Computed values

According to r²SCAN, the TaW₄Mo₅ (101) surface [P4/mmm, No. 123] (6.2 Å film) has an average nearest-neighbor distance of 2.576 Å, an extent of the slab's atomic coordinates along the surface normal of 5.322 Å and a shortest interatomic contact of 2.541 Å.
At the r²SCAN level, Pd₇InSb₂ [I4/mmm, No. 139] shows a density of states within about 0.2 eV of the Fermi energy of 0.319 states/eV per atom.
At the PBEsol+DMFT level, Co₆AgIrAl₈ [Pm-3m, No. 221] shows a maximum long-time d-shell magnetic moment in the paramagnetic phase of 0.276 μ_B, a highest instantaneous on-site magnetic moment of the d electrons of 1.348 μ_B and a QP mass enhancement of 1.525.
According to HSE, the (100) surface of GeS2 [Fdd2] (6.4 Å film) has a specific surface energy of 0.40 J m⁻².
At the r²SCAN level, an indium-on-tantalum substitution (7-fold site) in Ta₃B₄ [Immm, No. 71] (1 in 15) shows an a-axis lattice constant of 3.119 Å, a lattice parameter b of 3.312 Å, a lattice parameter c of 14.09 Å, an average distance from the dopant site to its 7 nearest neighbors of 2.504 Å and a ΔV/V (per-atom volumes) of 0.937 %.
At the r²SCAN level, the (100) surface of LaAgOSe [P4/nmm] (8.2 Å film) shows a specific surface energy of 0.87 J m⁻².
At the r²SCAN level, Hf₅Ga [Cmmm, No. 65] shows an enthalpy of formation of -0.14 eV/atom.
According to HISS, Pb₃SnSe₄ [Pmn2₁, No. 31] has a calculated largest spacing between adjacent energy levels near the Fermi level of 0.571 eV and a calculated electronic gap between occupied and empty levels of 0.571 eV.
According to MACE-MPA-0 (machine-learned potential), the Hf₆CuTe₂ (10-10) surface [P-62m, No. 189] (13.0 Å film) has a specific surface energy of 0.99 J m⁻².
According to SevenNet-0+D3(BJ) (machine-learned potential), monoclinic copper germanium sulfide has an enthalpy of formation of -0.39 eV/atom. Measurements on it find a formation enthalpy of -213.7 kJ/mol (298 K, EMF with Cu4RbCl3I2 solid electrolyte).
According to r2SCAN+rVV10, a zinc-on-copper substitution in BaCu₂Al₃ [Cmcm, No. 63] (1 in 8) has a density of states within about 0.4 eV of the Fermi energy of 0.247 states/eV per atom.
According to GGA-PBEsol, In3AlSb3As [Pm] has a mean atomic volume of 31.6 Å^3/atom.
At the PET-MAD-S 1.6 (machine-learned potential) level, Cs₄H₃Br [Pmmm, No. 47] shows a bulk modulus B of 10 GPa.
According to optB88-vdW, the TaVB₄ (11-20) surface [P6/mmm, No. 191] (9.1 Å film) has a density of states within about 0.2 eV of the Fermi energy of 0.384 states/eV per atom.
At the HSE level, Cr substituting for Zn in stannite Cu2ZnSiTe4 [I-42m] (1 in 4) shows a net spin magnetic moment per cell of 4 μ_B and a largest local magnetic moment (spin contribution) of 3.997 μ_B.
According to r2SCAN-L, WMn₂Ga [Fm-3m, No. 225] has a density of states within about 0.2 eV of the Fermi energy of 0.670 states/eV per atom, a mean Fermi velocity ⟨vF⟩ of 2.175 10⁵ m/s, a spin polarization near the Fermi level of -86.53 % and a largest local magnetic moment (spin contribution) of 0.661 μ_B.
According to HSE, a selenium-on-oxygen substitution (site 1 of 3) in Ba₂Lu₂O₅ [Ima2, No. 46] (1 in 20) has a calculated largest spacing between adjacent energy levels near the Fermi level of 3.795 eV and a calculated electronic gap between occupied and empty levels of 3.795 eV.
At the HSE level, a neutral Pt vacancy (site 4 of 4) in Sr3YPt8 [Cm] (36-atom cell) shows a density of states within about 0.4 eV of the Fermi energy of 0.487 states/eV per atom.
At the DD-PBE0 level, β-Al2TiO5 [Cmcm] shows a calculated largest spacing between adjacent energy levels near the Fermi level of 5.629 eV and a calculated electronic gap between occupied and empty levels of 5.629 eV.
According to HSE, TaNbPt₄Al₁₀ [Cmmm, No. 65] has a bulk modulus B of 148 GPa.
At the r2SCAN+D4 level, a neutral H vacancy in Na2HOBr [P21/m] (30-atom cell) shows a net spin magnetic moment per cell of 1 μ_B and a largest local magnetic moment (spin contribution) of 0.894 μ_B.
At the HSE12 level, CsRbAs₃ [Fmmm, No. 69] shows an average electron effective mass of 1.19 m₀.
According to GGA-PBEsol, the SrIrCoB₂ (100) surface [I-4m2, No. 119] (3.7 Å film) (remark: doubtful) has a vacuum work function of 4.72 eV.
At the SG4 level, a mercury-on-gold substitution in PdAu₂In [P4/mmm, No. 123] (1 in 16) shows a density of states within about 0.4 eV of the Fermi energy of 0.412 states/eV per atom.